Simulation summary

formula & space group & case & method & calculated E_gap [eV] & experiment \\
\hline
MgCa2F6 & P-31m & +3% uniaxial strain along [0001] & DFT (LDA) & 6.91 & - \\
K2Y2SeS3 & Cm & - & hybrid DFT (HSE06) & 3.18 & - \\
silicon diselenide (SiSe2) & C222 & - & optB88-vdW & 0.65 & SiSe2 (phase not stated): band gap 2.4 eV \\
RbLi2BiBr3Cl3 & P1 & +1% biaxial strain in the (100) plane, other dimensions held & hybrid DFT (HSE06) & 4.49 & - \\
Zr3Zn2In & P4/mmm & - & r2SCAN-L & 0.00 & - \\
SrTaO3 & P4/mbm & - & r2SCAN+D3(BJ)-ATM & 0.00 & - \\
Zr2PdCu3Al2 & P3m1 & - & r2SCAN+SOC & 0.00 & - \\
gallium tantalate (GaTaO4) & Pnc2 & - & hybrid DFT (HSE06) & 5.12 & GaTaO4 (P2/c): band gap 4.61 eV (powder, diffuse reflectance) \\